Calculated properties

compound & space group & case & experiment & theory & remark & calculated smallest direct gap [eV] \\
\hline
GeSi7 & P-43m & +2% uniaxial strain along [111], other dimensions held & - & GW (G0W0@PBE) & - & 0.818 \\
Mo3WS5Se3 & P3m1 & +1.6% biaxial strain in the (0001) plane & - & GGA-PBEsol & - & 1.209 \\
tetragonal BiScO2Te & #107 & - & - & GW (G0W0@PBE) & - & 2.457 \\
rhombohedral AlCuC2O6 & #148 & - & - & revPBE & - & 1.410 \\
ScBa2NbO6 & P4/mmm & +4.5% biaxial strain in the (001) plane, other dimensions held & - & r²SCAN & - & 1.101 \\
CsKH6GeO6 & R3 & - & - & SCAN & - & 4.658 \\
monoclinic ordered In0.875Ga0.125Te0.5Se0.5 & #6 & -1% strain applied along the [100] axis & - & PBE0@PBE & doubtful: a single step from semilocal orbitals may not be sound here & 1.352 \\
GaAl2P3 & P3m1 & -1% biaxial strain in the (11-20) plane & - & HSE06@PBE & - & 2.922 \\
ScGa3Al2N6 & P3m1 & - & - & GGA-PBEsol & - & 2.617 \\
monoclinic ordered GeS0.125Se0.875 & #8 & uniaxial [010] strain of -2.25%, laterally clamped & - & GLLB-SC & - & 1.238 \\
trigonal ordered Cd0.5Zn0.5Se0.5Te0.5 & #156 & - & - & HSE06@PBE & - & 1.544 \\
GaGe2SbS5 & - & sheet, on the lattice of ScGe2SbS5 & - & HSE & - & 1.119 \\
Zn2SSe & R3m & +1.6% uniaxial strain along [0001], other dimensions held & - & HSE06@PBE & - & 2.458 \\
orthorhombic ordered Cd0.25Zn0.75Se & #25 & +2.4% biaxial strain parallel to (100) & Cd0.25Zn0.75Se (alloy, F-43m): band gap = 2.46 eV (film, 15 K, photoluminescence) & HSE06@PBE & - & 1.494 \\
trigonal ordered Cd0.5Zn0.5S0.5Se0.5 & #156 & - & Cd0.5Zn0.5S0.5Se0.5 (wurtzite, P63mc): band gap = 2.43 eV (film, 300 K, optical transmission) & PBEsol+D3 & - & 0.672 \\
MgZn2O3 & Imm2 & at 15 GPa & MgZn2O3 (alloy, P63mc): band gap = 3.99 eV (film, optical transmission) & HSE06@PBE & - & 3.575 \\
monoclinic ZnSnS2 (zinc tin sulfide) & #6 & - & - & HSE06@PBE & - & 1.875 \\
rhombohedral NbLi2SbO6 & #146 & at the lattice parameters of Li2NbBiO6 & - & HSE06@PBE & - & 4.520 \\
rhombohedral ordered Na0.5Li0.5Ta0.5Nb0.5O3 & #146 & - & - & GGA-PBEsol & - & 3.143 \\
trigonal TiO2 (titanium oxide) & #154 & +1.6% biaxial strain parallel to (0001) & unstrained TiO2 (anatase, I41/amd): smallest direct gap = 3.98 eV (experiment quoted from earlier work) & rev-vdW-DF2 & - & 3.407 \\
ordered Sn0.5Ge0.5Bi2Te4 & - & two-dimensional crystal, uniaxial ε = +1% along the shortest lattice translation & - & GGA-PBEsol & - & 0.944 \\
hexagonal ordered W0.5Mo0.5SSe & #187 & -1.5% biaxial strain parallel to (0001) & W0.5Mo0.5SSe (alloy, P63/mmc): optical gap = 1.74 eV (nanostructure, UV-Vis absorbance) & rev-vdW-DF2 & - & 0.729 \\
monoclinic InSe & - & uniaxial [010] strain of +2.25%, laterally clamped & unstrained InSe (layered): smallest direct gap = 1.42 eV (optical) & PBE0@PBE & - & 2.088 \\
rhombohedral CdSiN2 & #160 & at the lattice parameters of ZnSiN2 & - & r2SCAN+rVV10 & - & 0.568 \\
ZrSiO4 & F-43m & - & - & r2SCAN+D3(BJ)-ATM & - & 5.448 \\
orthorhombic Sc2In3AlN6 (scandium indium aluminum nitride) & #38 & - & - & WC & - & 1.449 \\
cubic ordered K0.5Na0.5ZnF3 & #225 & uniaxial [001] strain of +3%, laterally clamped & - & HSE06@PBE & - & 5.741 \\
BaSrTi2O6 & P4mm & - & BaSrTi2O6 (alloy, Pm-3m): smallest direct gap = 3.96 eV (film, optical transmittance) & HSE & - & 3.677 \\
trigonal ScGe2SbTe5 & #156 & - & - & HSE & - & 0.614 \\
orthorhombic CsLiO (cesium lithium oxide) & #63 & - & - & SCAN & - & 1.926 \\
cubic KF (potassium fluoride) & #225 & at p = 7.5 GPa & KF (Fm-3m) at ambient pressure: band gap = 10.8 eV & HSE06@PBE & - & 9.234 \\
orthorhombic HfSiO4 & #65 & at the lattice parameters of TiSiO4 & - & PBE0 & - & 4.176 \\